{"compound": "orthorhombic cadmium magnesium selenide (CdMg3Se4)", "space_group": "Pmm2, No. 25", "method": "HSE12", "volume [Å³/atom]": 26.8}
{"compound": "Cd2HgS2Te", "space_group": "P3m1", "method": "GGA-PBEsol", "volume [Å³/atom]": 27.9}
{"compound": "V6PtIn", "space_group": "Pm-3", "method": "GGA-PBEsol", "volume [Å³/atom]": 14.0}
{"compound": "trigonal Sn4Ge7C", "space_group": "P3m1, No. 156", "method": "PET-OMat-S (machine-learned potential)", "volume [Å³/atom]": 25.9}
{"compound": "tetragonal potassium silver carbide (KAgC2)", "space_group": "P4/mmm, No. 123", "system": "-1.5% biaxial strain in the (110) plane", "method": "GGA-PBEsol", "volume [Å³/atom]": 22.9}
{"compound": "ZrRuTe", "space_group": "F-43m", "system": "+0.8% uniaxial strain along [111]", "method": "WC", "volume [Å³/atom]": 20.8}
{"compound": "tetragonal Cs4BaSr3Bi4 intermetallic", "space_group": "I-42m, No. 121", "system": "+1.6% biaxial strain in the (001) plane", "method": "r2SCAN meta-GGA", "volume [Å³/atom]": 52.8}
{"compound": "rhombohedral SnGe5C2", "space_group": "R3m, No. 160", "system": "+0.75% biaxial strain in the (0001) plane", "method": "HSE06 hybrid DFT", "volume [Å³/atom]": 18.8}
{"compound": "orthorhombic SiGe", "space_group": "Pmna, No. 53", "method": "r2SCAN meta-GGA", "volume [Å³/atom]": 21.4}
{"compound": "CdAl2S4", "space_group": "P-42m", "method": "MS2", "volume [Å³/atom]": 22.5, "experimental value": "CdAl2S4 (I-4): volume 22.82 Å³/atom (diffraction)"}
{"compound": "tetragonal lithium zinc indium selenide (LiZn2InSe4)", "space_group": "I-42m, No. 121", "method": "GGA-PBEsol", "volume [Å³/atom]": 23.9}
{"compound": "ZrTaAlC", "space_group": "P-6m2", "method": "GGA-PBEsol", "volume [Å³/atom]": 15.4}
{"compound": "cubic cesium strontium magnesium bromide (Cs2SrMgBr6)", "space_group": "Fm-3m, No. 225", "method": "r2SCAN+rVV10", "volume [Å³/atom]": 35.3}
{"compound": "Cs2RuBr6", "space_group": "Fm-3m", "method": "OFR2", "volume [Å³/atom]": 32.3}
{"compound": "Ca2BeN2", "space_group": "I4/mmm", "method": "GGA-PBEsol", "volume [Å³/atom]": 14.2}
{"compound": "trigonal barium tin tungsten oxide (BaSnWO6)", "space_group": "P312, No. 149", "method": "r2SCAN meta-GGA", "volume [Å³/atom]": 15.8}
{"compound": "orthorhombic cesium lithium chloride (CsLi3Cl4)", "space_group": "Cmmm, No. 65", "method": "GGA-PBEsol", "volume [Å³/atom]": 22.8}
{"compound": "orthorhombic K2Tl2Se3S", "space_group": "Fmm2, No. 42", "method": "DFT-LDA", "volume [Å³/atom]": 26.4}
{"compound": "cubic V6PtZn intermetallic", "space_group": "Pm-3, No. 200", "method": "MS-PBEl", "volume [Å³/atom]": 13.5}
{"compound": "orthorhombic scandium tin tantalum oxide (ScSn2TaO6)", "space_group": "Amm2, No. 38", "method": "GGA-PBEsol", "volume [Å³/atom]": 13.6}
{"compound": "Ru2Cu", "space_group": "P63/mmc", "method": "TPSS", "volume [Å³/atom]": 13.2}
{"compound": "orthorhombic MgRuIn intermetallic", "space_group": "Pmmm, No. 47", "method": "r2SCAN-L", "volume [Å³/atom]": 20.5}
{"compound": "ScZrRuIr", "space_group": "F-43m", "method": "MS-B86bl", "volume [Å³/atom]": 17.0}
{"compound": "TaAu5", "space_group": "Cmmm", "method": "r2SCAN meta-GGA", "volume [Å³/atom]": 17.6}